DFT results

Ga₂Ti₂O₇ (P2₁/c) by HSE06 => calculated band gap 5.03 eV
Rb4In2S5 (P-1) by r²SCAN+rVV10 => calculated band gap 2.55 eV
Ga₂SnTe (I-42d) by HSE06+D3 => calculated band gap 0.88 eV
Zn₂InGaO₅ (P6₃/mmc) by HSE06 => calculated band gap 3.06 eV [experimental value: band gap 3.16 eV (powder, diffuse reflectance)]
Na₂ZnGeO₄ (Pc) by r²SCAN+rVV10 => calculated band gap 3.27 eV
AgHg₂BS₄ (I-4) by HSE06 => calculated band gap 1.27 eV
SrCrReO₆ (P312) by HSE06 => calculated band gap 2.40 eV
tungsten(VI) oxide (Pbcm) by HSE06 => calculated band gap 2.70 eV [experimental value: WO3 (P21/c): band gap 2.75 eV]
CaLaMgTaO₆ (P2₁) by HSE06 => calculated band gap 6.02 eV
AsTeSe2 (P1) by DD-RSH-CAM with spin-orbit coupling => calculated band gap 3.46 eV
Ag₂HgGeSeS₃ (Cm) by evGW0 => calculated band gap 1.21 eV
RbHg₃Br₇ (C2/m) by r²SCAN+rVV10 => calculated band gap 2.02 eV
Sr₃(BO₃)P (P6₃/mmc) by HSE06 => calculated band gap 2.95 eV
Ba₃Mo₂O₉ (C2/c) by HSEsol => calculated band gap 3.97 eV
Na₂BaGeO₄ (I-42m) by HSE06 => calculated band gap 5.30 eV
Ra₂PrInTe₅ (Cmc2₁) by HSE06 (remark: 4f levels left out) => calculated band gap 1.27 eV
pyrochlore Tm₂Mn₂O₇ by r2SCAN (remark: 4f levels left out) => calculated band gap 1.92 eV
AgAlTeS (Cc) by G0W0 with spin-orbit coupling => calculated band gap 2.66 eV
SrCa2O3 (P-3m1) by DD-r²SCANH with spin-orbit coupling => calculated band gap 6.36 eV
barium cadmium niobate (P-3m1) by DD-r²SCANH with spin-orbit coupling => calculated band gap 5.25 eV
BaTiTeO₆ (P312) by HSE06 => calculated band gap 4.16 eV
monoclinic zirconium dioxide by an optimally tuned hybrid with spin-orbit coupling => calculated band gap 5.75 eV [experimental value: band gap 5.5 eV]
BaYCuTe₃ (Cmcm) by HSE06 => calculated band gap 1.22 eV
lutetium pyrogermanate (C2/m) by r2SCAN => calculated band gap 4.50 eV
NaBiPd₂F₈ (I422) by HSE06 => calculated band gap 3.18 eV
Mg₂ZnP₂ (P3m1) by HSE06 => calculated band gap 1.65 eV
Ba₂PbO₃ (P2₁/c) by HSE06 => calculated band gap 3.51 eV
Pd₂GaTe (P2₁/c) by r²SCAN+rVV10 => calculated band gap 0.00 eV
Nb2Co3Ge (P63/mmc) by r2SCAN => calculated band gap 0.00 eV
ScAlCO (P6₃mc) by GW (G0W0@r²SCAN) => calculated band gap 2.58 eV
AgHg₂AlS₄ (I-42m) by HSE06 => calculated band gap 1.57 eV
PtIn₆Ge₂O₉ (Fm-3m) by HSE06 => calculated band gap 2.55 eV